Calculated properties

HSEsol run on bismuthinite (Bi2S3) [Pnma] (remark: without LO-TO splitting) finished: highest phonon wavenumber at q = 0 (without LO–TO splitting) = 314 cm⁻¹
revPBE+D3 run on NaYbS2 [R-3m] finished: spin moment at the Yb site = 0.53 μB
PBE0 run on LaOBr [P4/nmm] finished: enthalpy of formation = -3.20 eV atom⁻¹
vdW-DF3-opt2 run on MnP-type IrSi finished: cell length a = 5.551 angstrom, b = 3.283 angstrom, lattice constant c = 6.264 angstrom; vs lab value: a = 5.546 Å (powder, on the paper's own axes)
OFR2 run on PtS [P42/mmc] finished: enthalpy of formation = -0.46 eV atom⁻¹; vs lab value: formation enthalpy -19.86 kcal/mol (298 K)
RPBE run on cubic CaZrO3 [Pm-3m] finished: enthalpy of formation = -2.96 eV atom⁻¹; vs lab value: CaZrO3 (Pnma): formation enthalpy -1767 kJ/mol (298 K, Kubaschewski's thermochemical tables)
r2SCANh run on Ni4B3 [Pnma] finished: enthalpy of formation = -0.28 eV atom⁻¹; vs lab value: formation enthalpy -179.1 kJ/mol (orthorhombic, 298 K)
PBEsol run on ICl [P21/c] finished: cell length a = 12.394 angstrom, b = 4.331 angstrom, lattice constant c = 11.692 angstrom, interaxial angle β = 114.00 degrees
LAK run on Bi4Si3O12 [I-43d] finished: volume per atom = 14.8 A^3/atom; vs lab value: volume 14.38 Å³/atom (diffraction)
mTASK run on Sb5O7I [P21/c], on the r2SCAN+rVV10 structure finished: theoretical E_gap = 3.90 eV; vs lab value: optical gap 3.3 eV (2MC, single crystal, 298 K, optical absorption edge)
HSE06+D3 run on eta′-Cu6Sn5 finished: bulk modulus B = 104 GPa; vs lab value: bulk modulus 84.4 GPa (ultrasonic pulse-echo)
BLYP run on PrB6 [Pm-3m] finished: volume per atom = 10.4 A^3/atom; vs lab value: volume 10.00 Å³/atom (diffraction)
r2SCAN run on mullite-type Bi2Fe4O9 finished: cohesion energy = 4.79 eV atom⁻¹
r2SCAN run on B33 ZrPd finished: cell length a = 3.375 angstrom, b = 10.418 angstrom, lattice constant c = 4.339 angstrom
r2SCAN run on Cr2GeC MAX phase finished: enthalpy of formation = -0.04 eV atom⁻¹
r2SCANh run on CrOCl [Pmmn] finished: theoretical minimum direct band gap = 3.06 eV; vs lab value: band gap 3.2 eV
r2SCAN run on BaSrTi2O6 [Fm-3m] finished: volume per atom = 12.4 A^3/atom
HSE06+D3 run on tetragonal Ta5Si3 finished: volume per atom = 15.2 A^3/atom; vs lab value: volume 15.44 Å³/atom (diffraction)
HLE17 run on ZrSiO4 [I41/amd], with r2SCAN cell and atomic positions finished: theoretical E_gap = 4.91 eV; vs lab value: band gap 7.1 eV (estimate from synchrotron-excited luminescence spectra)
rVV10 run on Cu2NiSn [Fm-3m] finished: volume per atom = 14.3 A^3/atom; vs lab value: volume 13.26 Å³/atom (diffraction)
r2SCANh run on ZB GaAs finished: isotropic shear modulus = 49.7 GPa, Young's modulus (isotropic average) = 122 GPa, Poisson's ratio of a randomly oriented polycrystal = 0.229, single-crystal elastic constant C11 = 122 GPa, single-crystal elastic constant C12 = 52.0 GPa, single-crystal elastic constant C13 = 52.0 GPa; vs lab value: shear modulus 46.6 GPa, Young's modulus 120.4 GPa (zincblende, isotropic polycrystal average), Poisson's ratio 0.24, C11 119 GPa (zincblende, 300 K, recommended value), C12 53.5 GPa (zincblende)
HSE06+D3 run on W5B21 [P63/m] (remark: perhaps far from converged in the k-mesh; in the model cell's axes, which needn't be the real crystal's) finished: single-crystal elastic constant C11 = 693 GPa, single-crystal elastic constant C12 = 114 GPa, single-crystal elastic constant C13 = 158 GPa, single-crystal elastic constant C33 = 609 GPa, single-crystal elastic constant C44 = 300 GPa, single-crystal elastic constant C66 = 290 GPa
optB86b-vdW run on spinel-type K2Zn(CN)4 finished: isotropic shear modulus = 3.65 GPa, Young's modulus (isotropic average) = 10.3 GPa, Poisson's ratio of a randomly oriented polycrystal = 0.412, single-crystal elastic constant C11 = 26.2 GPa, single-crystal elastic constant C12 = 16.0 GPa, single-crystal elastic constant C13 = 16.0 GPa
r2SCAN+rVV10 run on Nb3Se5Cl7 [P21/m] finished: theoretical E_gap = 1.25 eV; vs lab value: band gap 1.49 eV (monoclinic, 300 K)
r2SCAN+rVV10 run on GdAg2 [I4/mmm] finished: enthalpy of formation = -0.25 eV atom⁻¹
vdW-DF3-opt2 run on Cs2ZnGe3Te8 [P212121] finished: volume per atom = 35.5 A^3/atom; vs lab value: volume 35.86 Å³/atom (293 K, diffraction)
PBE+D3 run on baryte (BaSO4) finished: isotropic shear modulus = 17.5 GPa, Young's modulus (isotropic average) = 47.5 GPa, Poisson's ratio of a randomly oriented polycrystal = 0.357, single-crystal elastic constant C11 = 91.0 GPa, single-crystal elastic constant C12 = 48.2 GPa, single-crystal elastic constant C13 = 34.7 GPa; vs lab value: shear modulus 23.2 GPa (barite, single crystal, 298 K, isotropic average), Young's modulus 57.8 GPa (barite, polycrystal, natural massive barite), Poisson's ratio 0.32 (barite, isotropic polycrystalline average)
HSE06 run on rock-salt MnO finished: enthalpy of formation = -1.89 eV atom⁻¹; vs lab value: formation enthalpy -385.22 kJ/mol (manganosite, 298 K, calorimetry)
MS2 run on Tl3TaS4 [I-43m] finished: enthalpy of formation = -0.66 eV atom⁻¹
B3LYP run on β-pyrochlore CsOs2O6 (remark: in its own antiferromagnetic order) finished: magnetic moment per atom = 0.00 μ_B/atom
BEEF-vdW run on vacancy-ordered double perovskite Cs2TeBr6 [Fm-3m] finished: cell length a = 11.453 angstrom; vs lab value: a = 10.916 Å (single crystal, 293 K, single-crystal X-ray diffraction)
HSE06 run on cubic Laves phase YAl2 finished: isotropic shear modulus = 67.1 GPa, Young's modulus (isotropic average) = 159 GPa, Poisson's ratio of a randomly oriented polycrystal = 0.186, single-crystal elastic constant C11 = 187 GPa, single-crystal elastic constant C12 = 33.1 GPa, single-crystal elastic constant C13 = 33.1 GPa; vs lab value: C11 171 GPa